Ga₂Al₂N₃Sb (C2); PBEsol; volume: 14.2 Å³/atom
BaZnSi₃ (I-4m2); PBEsol; volume: 19.9 Å³/atom
CdPb₃Ga₄O₁₀ (P1); PBEsol; volume: 14.9 Å³/atom
CaCrMnP₂ (I-4m2), +1.5% biaxial strain parallel to (100); PBEsol; volume: 15.0 Å³/atom
NaIrTe₂ (P6₃/mmc), -0.75% biaxial strain parallel to (0001); LDA; volume: 24.9 Å³/atom
AgRhSnS₄ (Imma); r2SCAN; volume: 20.3 Å³/atom
Ba₅Au₂O₈ (I4/mmm); r²SCAN+rVV10; volume: 17.3 Å³/atom
Mn₂CoZn (P4mm), pressurized to 5 GPa; HSE12s (remark: doubtful); volume: 15.2 Å³/atom
NbNiCd (F-43m); TM; volume: 17.4 Å³/atom
ZnGaAlSe₃Te (P1); r2SCAN; volume: 25.9 Å³/atom
SrCa₂SSe₂ (Immm), -1.2% biaxial strain parallel to (001); PBEsol; volume: 25.3 Å³/atom
In₂S₂Te (Immm); r2SCAN; volume: 27.4 Å³/atom
Zr₃Pd₅AuAl₃ (Imm2); HSE03; volume: 16.8 Å³/atom
AgCdGaSe3 (Cm); LDA; volume: 25.1 Å³/atom
Ce₄Mn₄SiGe₃ (I4mm), pressurized to 20 GPa; SG4; volume: 15.9 Å³/atom
Ni₂CuAl (I4/mmm); PBEsol; volume: 11.2 Å³/atom
tetragonal silver indium selenide; r2SCAN; volume: 28.1 Å³/atom [measured: volume 27.00 Å³/atom (diffraction)]
GeTa₃C₃Sn (Amm2); PBEsol; volume: 16.6 Å³/atom
MgZr₃ (I4/mmm), -0.75% biaxial strain parallel to (001); PET-MAD-S 1.6 (machine-learned potential); volume: 22.7 Å³/atom
BaSr₂Ti₃O₉ (P4/mmm); MACE-MPA-0+D3(BJ) (machine-learned potential); volume: 12.3 Å³/atom
NaInF₂Cl₂ (P4/mmm); HSE06; volume: 23.2 Å³/atom
Zr₂NbSb (Ama2); r2SCAN; volume: 20.8 Å³/atom
Sr₅CaAg₄In₂ (C2/m); HSE06; volume: 31.0 Å³/atom
defect chalcopyrite cadmium indium telluride, pressurized to 3 GPa; PET-MAD-S 1.6 (machine-learned potential); volume: 32.9 Å³/atom [measured: CdIn2Te4 (I-4) at ambient pressure: volume 34.10 Å³/atom (diffraction)]
Cu6ZnAl (P-6m2); PET-OMAD-S (machine-learned potential); volume: 11.9 Å³/atom
BaBi2ZrO6 (R-3); SCAN+rVV10; volume: 17.2 Å³/atom
CdZn₂Te₃ (Cc), +0.75% biaxial strain parallel to (001); r2SCAN; volume: 30.9 Å³/atom
TiV₂ (Cmmm); HSE06; volume: 14.4 Å³/atom
TaV2C3 (P4/nmm); PET-OMat-S (machine-learned potential); volume: 9.9 Å³/atom
Al2BP2As (I-4m2), -0.8% biaxial strain in the (001) plane; PET-OMat-S (machine-learned potential); volume: 18.2 Å³/atom
HfZr₂Zn₃ (P4/mmm); SOGGA; volume: 17.5 Å³/atom
AgAu₂TeSe₃I (Cm), [001] axis strained uniaxially by +3%; PET-OMAD-S (machine-learned potential); volume: 27.3 Å³/atom